Computed values

## CoAgCu (space group P3m1), -1.5% biaxial strain in the (0001) plane
PBEsol results
calculated Eg: 0.00 eV

## C (space group Ia-3), -2.4% biaxial strain in the (110) plane
PBE0@PBE results
calculated Eg: 4.10 eV
expt.: unstrained C (phase not stated): band gap 5.48 eV (extrapolated to 0 K)

## B1 CaTe
PBEsol results
calculated Eg: 1.35 eV
expt.: optical gap 4.1 eV

## LaBi2ScO6 (space group R3)
PBEsol results
calculated Eg: 2.91 eV

## beta-InSe
HSE06 results
calculated Eg: 1.01 eV
expt.: band gap 1.34 eV (as the energy of the lowest free exciton, at 17 K, by optical absorption, on a single crystal)

## GeSi3 (space group P-4m2)
GW (G0W0@PBE) results
calculated Eg: 0.87 eV

## RbH8GaN4 (space group P4/n)
PBEsol results
calculated Eg: 3.10 eV

## cubic BaFeO3 (space group Pm-3m), ↑↓↑↓ spin stacking of (110) planes
BLYP results
calculated Eg: 0.00 eV

## Sc2InGaSe6 (space group R3), (0001) in-plane biaxial strain of +3%, no out-of-plane cell relaxation
GLLB-SC results
calculated Eg: 1.46 eV

## L12 Ni3Mn
PBEsol results
calculated Eg: 0.00 eV
expt.: band gap 0 eV (ordered fcc, metallic, no gap)

## CdBeSSe (space group Pmm2)
HSE06+D3(BJ)-ATM+SOC results
calculated Eg: 2.50 eV

## SnHfS4 (space group Cmmm)
PBE results
calculated Eg: 0.00 eV

## ordered ZnS0.875Se0.125 (space group P3m1), uniaxial [0001] strain of +3%
LDA results
calculated Eg: 1.35 eV

## K2CaH2Cl2 (space group P4/mmm)
PBE+D3(BJ) results
calculated Eg: 3.49 eV

## HfZrO4 (space group R-3m)
LAK results
calculated Eg: 4.07 eV

## WS3 (space group P6/mmm)
r2SCAN+rVV10 results
calculated Eg: 0.00 eV

## AuYO2 (space group P3m1), constrained to the AuBiO2 lattice
LAK results
calculated Eg: 0.00 eV

## ordered CdSe0.5Te0.5 (space group P-6m2)
optB86b-vdW results
calculated Eg: 0.00 eV

## CsAuBr2Cl (space group Cm), +2% biaxial strain in the (100) plane, other dimensions held
HSE06@PBE results
calculated Eg: 0.95 eV

## TiMoC (space group P3m1)
MS2 results
calculated Eg: 0.00 eV

## MgHg2ZnS4 (space group P3m1)
HSE06@PBE results
calculated Eg: 1.20 eV

## ordered Hf0.5Ti0.5S2, atomically thin sheet
WC results
calculated Eg: 0.42 eV

## HfV2IrO8 (space group C2/m)
RPBE results
calculated Eg: 0.00 eV

## ZnSn3O4 (space group P4mm), external pressure of 6 GPa
LDA results
calculated Eg: 0.24 eV

## In2GaYN4 (space group Pm)
HSE06 results
calculated Eg: 1.74 eV

## SbTaCl8 (space group P2)
HSE06@PBE results
calculated Eg: 3.07 eV

## CdSiN2 (space group P3m1), on the lattice of ZnSiN2
HSEsol results
calculated Eg: 1.26 eV

## ordered AlAs0.625Sb0.375 (space group Cm)
r²SCAN results
calculated Eg: 1.13 eV

## RbLiBi2O6 (space group R3)
PBEsol results
remark: doubtful: the gap is so narrow that the bands may be crossed or inverted
calculated Eg: 0.12 eV

## K2Pb2PSb (space group P3m1), constrained to the K2Sn2PSb lattice
r²SCAN results
calculated Eg: 0.00 eV

## AgSb2AlSe5 (space group P3m1)
LDA results
calculated Eg: 0.00 eV

## LiBiZr2O6 (space group P4/mmm)
HSE06 results
calculated Eg: 3.06 eV